First-principles data

With revPBE, we obtain for NbW3O8 (C222) an average DOS within approximately ±0.4 eV of the Fermi level of 0.285 states/eV per atom and an alloy formation enthalpy from the I41/amd parent compounds NbO2 and WO2 of -12.43 meV atom⁻¹.
Calculations on trigonal Ta3NbN4Br4 (P3m1, no. 156) with SCAN yield a calculated E_g of 0.00 eV.
With DFT-PBE, we obtain for monoclinic Cd4SSe3(010) (Cm, no. 8) (8.7 Å film) an average distance from each atom to its closest neighbor of 2.581 Å, a geometric slab thickness excluding atomic radii of 7.010 Å and a minimum interatomic distance of 2.486 Å.
Calculations on Ca2WN2 (C2/m) with DFT-PBE yield a ΔE_f of -0.71 eV atom⁻¹.
Calculations on B-Ta2O5 (C2/c) with DFT-PBE (remark: doubtful: it includes the strain energy of another functional's geometry) yield a ΔE_f of -2.84 eV atom⁻¹. In experiments on Ta2O5 (phase not stated), the formation enthalpy is -2062 kJ/mol.
With DFT-r2SCAN, we obtain for Al (Fm-3m) a Poisson's ratio ν_H in the Hill approximation of 0.311, an aggregate compressional wave velocity V_P of 7.194 km s⁻¹, a polycrystalline transverse sound velocity of 3.770 km s⁻¹ and a Debye temperature Θ_D from the average sound velocity of 499.4 K. In experiments on Al (Fm-3m), the Poisson's ratio is 0.345 (293 K, isotropic aggregate), the longitudinal speed of sound is 6.42 km/s (polycrystal, 295 K), the transverse speed of sound is 3.04 km/s (298 K) and the Debye temperature is 428 K (referred to 0 K).
Calculations on rhombohedral Al2AsSb (R3m, no. 160) with DFT-PBE yield a ΔE_f of -0.29 eV atom⁻¹.
Calculations on a neutral Cu interstitial in GeSi2N4 (P21/m) (28-atom cell, from the pure elements) with SevenNet-l3i5 (machine-learned potential) yield an E_form of 2.19 eV.
With DFT-PBEsol, we obtain for In3Ga2P3As2 (R3m) a VRH shear modulus G of 34.26 GPa, an isotropic Young's modulus in the Voigt–Reuss–Hill (VRH) scheme of 87.68 GPa, a C11 of 116.6 GPa, a C12 of 42.96 GPa, a C13 of 36.50 GPa and a C33 of 132.1 GPa.
Calculations on tetragonal Cd5S2Se2Te (I-4m2, no. 119) with Stillinger-Weber (force field) yield a lowest q = 0 optical phonon frequency ν_opt (minus sign if imaginary) of 52.36 cm⁻¹.
Calculations on Hg(In) in orthorhombic Sc5In2N7 (Immm, no. 71) (1 in 4) with PET-OMat-S (machine-learned potential) yield an energy of substitution of 2.94 eV.
Calculations on monoclinic SiGe2N4 (P21/m, no. 11) with PET-OMat-S+D3(BJ) (machine-learned potential) yield an average volume per atom of 11.8 Å³ per atom.
Calculations on an isolated sheet of trigonal WSSe (P3m1, no. 156) (2 layers) with DFT-PBE (remark: doubtful) yield an average electron effective mass of 0.60 m_e.
Calculations on an isolated sheet of monoclinic BiSb3SeTe5 (Cm, no. 8) (1 layer) with HSE06@PBE yield a CBM depth below vacuum of 4.07 eV.
Calculations on the (110) surface plane of tetragonal LGSe (LiGaSe2) (I-42d, no. 122) (6.2 Å film) with DFT-PBEsol yield a CBM depth below vacuum of 3.59 eV.
Calculations on As(Fe) in cubic Co3NiFe8 (Pm-3m, no. 221) (1 in 16) with DFT-PBEsol yield an energy of substitution of -1.66 eV.
With DFT-r2SCAN, we obtain for triclinic Na4CuPdF8 (P-1, no. 2) a crystal density of 3.920 g/cm³, an average distance from each atom to its closest neighbor of 2.031 Å, a unit-cell parameter a of 3.289 Å, a b-axis length of 5.743 Å, a unit-cell edge length c of 9.311 Å and a mean interatomic distance between copper and its 4 nearest neighbouring atoms of 1.915 Å.
Calculations on monoclinic Hg4Zn6Te5SSe4 (Pm, no. 6) with Stillinger-Weber (force field) yield a bulk modulus of 59 GPa.
Calculations on the (10-10) surface plane of trigonal potassium fluorotitanate (K2TiF6) (P-3m1, no. 164) (15.1 Å film) with PET-MAD-S 1.6 (machine-learned potential) yield an E_surf of 0.28 J/m2.
With DFT-r2SCAN, we obtain for orthorhombic TiTaSi4 (Amm2, no. 38) an average DOS within approximately ±0.2 eV of the Fermi level of 0.391 states/eV per atom.
Calculations on an isolated sheet of tetradymite-type Sb2SeTe2 (2 layers) with rSCAN yield a CBM depth below vacuum of 4.33 eV.
Calculations on Sc substituting for Ca in CaCH2O3Cl (C2/m) (1 in 4) with vdW-DF-cx (remark: doubtful: it includes the strain energy of another functional's geometry) yield an energy of substitution of 0.78 eV.
With DFT-PBE, we obtain for tetragonal rutile vanadium dioxide an average DOS within approximately ±0.2 eV of the Fermi level of 0.500 states/eV per atom, a spin polarization around the Fermi energy of 99.60 % and a maximum local spin moment of 0.852 μ_B.
With DFT-PBEsol, we obtain for trigonal MgZnO2(11-20) (P3m1, no. 156) (9.8 Å film) a CBM depth below vacuum of 3.67 eV.